Simulation summary

Experimentally, KBi2 (Fd-3m) has a Debye temperature of 123.4 K (single crystal, calorimetric, low-temperature specific heat). With r²SCAN+rVV10, we obtain for C15 KBi2 (remark: metallic, and in good metals electrons carry most of the heat) a κe at 300 K (Wiedemann–Franz, PBEsol) of 27 W m⁻¹ K⁻¹, a B/G of 3.74, a longitudinal sound velocity of 2.55 km s⁻¹, a transverse wave speed cT of 1.13 km s⁻¹, a vm of 1.28 km s⁻¹, a Debye temperature of 116 K and a minimum phonon thermal conductivity of 0.25 W m⁻¹ K⁻¹.